First-principles data

1. C40 tantalum disilicide [P6_222, no. 180]: PET-OMAD-S (machine-learned potential) (remark: without LO-TO splitting) highest-frequency Γ mode without LO–TO splitting 396 1/cm
2. hexagonal AgIn [P-6m2, no. 187]: DFT (PBEsol) product of resistivity and electron mean free path in the ab plane 11.22 10⁻¹⁶ Ω m², (ρλ)_c 11.58 10⁻¹⁶ Ω m²
3. tetragonal AlB2N2P [I-4m2, no. 119]: DFT (PBEsol) calculated band-gap energy 0.8 eV
4. NaTaN2 [R-3m], -0.8% biaxial strain in the (11-20) plane: DFT (PBEsol) Hill-averaged shear modulus G_H 106.9 GPa, polycrystalline Young's modulus (Hill) 259.9 GPa, E_strain 1.737 meV atom⁻¹, mean in-plane stress (negative in compression) -2.805 GPa, polycrystalline Poisson's ratio ν (Hill average) 0.215
5. fcc copper: GFN1-xTB (tight binding) cell volume per atom 14 Å^3/atom; vs experiment: volume 11.81 Å³/atom (diffraction)
6. trigonal SrZn2P2 [P-3m1, no. 164]: DFT (PBEsol) calculated direct band gap 0.893 eV; vs experiment: smallest direct gap 1.89 eV (powder, diffuse reflectance)
7. ScAlN2 [P4/mmm]: GW (G0W0 from PBE) calculated band-gap energy 1.7 eV
8. rock-salt magnesium sulphide [Fm-3m, no. 225], external pressure of 5 GPa: DFT (PBEsol) lattice constant a 5.082 Å, ρ_calc 2.853 g/cm3, mean NN distance 2.541 Å, shortest center-to-vertex distance in the Mg coordination polyhedron 2.541 Å, distance from magnesium to the furthest atom in its first coordination sphere 2.541 Å, relative volume change -5.485 %; vs experiment: MgS (cF8, Fm-3m) at ambient pressure: a = 5.19 Å; MgS (cubic, Fm-3m) at ambient pressure: density 2.68 g/cm³ (298 K)
9. ZnSiN2 [P3m1], at 3 GPa: DFT (PBEsol) calculated direct band gap 0.796 eV
10. hexagonal CuIr [P-6m2, no. 187]: PET-OMAD-S (machine-learned potential) formation energy per atom 0.1 eV atom⁻¹
11. CoRuAl2 [P4/mmm], 1 + 1 superlattice: DFT (PBEsol) ρ_calc 7.225 g/cm3, mean NN distance 2.505 Å, lattice constant a 2.914 Å, lattice parameter c 5.792 Å, average bond length from Ru to its 8 closest atoms 2.546 Å, average bond length from Co to its 8 closest atoms 2.492 Å
12. sphalerite zinc telluride, external pressure of 1 GPa: DFT (PBEsol) lattice constant a 6.029 Å, ρ_calc 5.848 g/cm3, mean NN distance 2.611 Å, shortest center-to-vertex distance in the Te coordination polyhedron 2.611 Å, distance from tellurium to the furthest atom in its first coordination sphere 2.611 Å, relative volume change -1.736 %; vs experiment: ZnTe (F-43m) at ambient pressure: a = 6.1 Å (bulk); ZnTe (zincblende, F-43m) at ambient pressure: density 5.636 g/cm³
13. B6P [R-3m], +1.2% biaxial strain in the (0001) plane: HSE06@PBE calculated direct band gap 3.416 eV
14. 3R-silver indium oxide, -0.5% isotropic strain within the (0001) plane: PBEsol on HSE06 bands + SOC directionally averaged electron mobility at 300 K 347.2 cm²/(V s), electron mobility (strain-plane average, 300 K) 302.8 cm²/(V s), mobility of electrons along the normal to the strained plane at T = 300 K 436.1 cm²/(V s), directionally averaged hole mobility at 300 K 19.19 cm²/(V s), average μ_h in the strain plane at 300 K 20.43 cm²/(V s), μ_p normal to the strained plane at 300 K 16.72 cm²/(V s); vs experiment: AgInO2 (delafossite, R-3m): electron mobility 1.4 cm²/(V s) (film, 3.3e+20 carriers per cm³, 298 K, Hall mobility, Sn-doped, degenerate n-type)
15. trigonal MgCd2Te3 [P3m1, no. 156]: SCAN calculated band-gap energy 1.4 eV
16. GaAlN2 [R3m]: DFT (PBEsol) calculated band-gap energy 2.7 eV
17. L12 Pt3Zn: DFT (PBEsol) lattice constant a 3.875 Å, ρ_calc 18.56 g/cm3, mean NN distance 2.740 Å; vs experiment: a = 3.89 Å (L1_2, stable below about 800 C)
18. trigonal InBNP [P3m1, no. 156]: DFT (LDA) formation energy per atom -0.3 eV atom⁻¹
19. α-germanium monotelluride [R3m, no. 160], +1% isotropic strain within the (0001) plane: DFT (r2SCAN) out-of-plane strain ε_⊥ for the (0001) orientation -1.038 %
20. CSi5 [I-4m2]: SCAN calculated band-gap energy 0.0 eV
21. CuAl [P-6m2]: optB88-vdW average DOS within approximately ±0.2 eV of the Fermi level 0.247 states/eV per atom, average v_F 8.815 10⁵ m/s
22. B4 zinc(II) oxide: DFT (PBEsol) Hill-averaged shear modulus G_H 39.44 GPa, polycrystalline Young's modulus (Hill) 108.6 GPa, elastic stiffness c11 203.1 GPa, elastic stiffness c12 126.8 GPa, elastic stiffness c13 112.0 GPa; vs experiment: shear modulus 45 GPa (wurtzite), Young's modulus 122 GPa (single crystal), C11 209.7 GPa (single crystal, 300 K), C12 121.1 GPa (zincite, single crystal, 298 K), C13 105.1 GPa (single crystal, 300 K)
23. half-Heusler TiNiSn [F-43m]: DFT (PBEsol) lowest optical phonon frequency at Γ (imaginary shown as negative) 225.9 1/cm, lattice thermal conductivity (κ_xx + κ_yy + κ_zz)/3 at 300 K 17.37 W/m·K, isotopically pure lattice thermal conductivity κ_pure at 300 K, averaged over x, y and z 18.30 W/m·K; vs experiment: thermal conductivity 7 W/(m K) (half-Heusler, 298 K, as cast, total)
24. cubic antiperovskite K3OI, external pressure of 4 GPa: DFT (PBEsol) lattice constant a 5.033 Å, ρ_calc 3.389 g/cm3, mean NN distance 2.725 Å, shortest center-to-vertex distance in the I coordination polyhedron 3.559 Å, distance from iodine to the furthest atom in its first coordination sphere 3.559 Å, relative volume change -12.81 %; vs experiment: K3OI (Pm-3m) at ambient pressure: a = 5.283 Å (diffraction)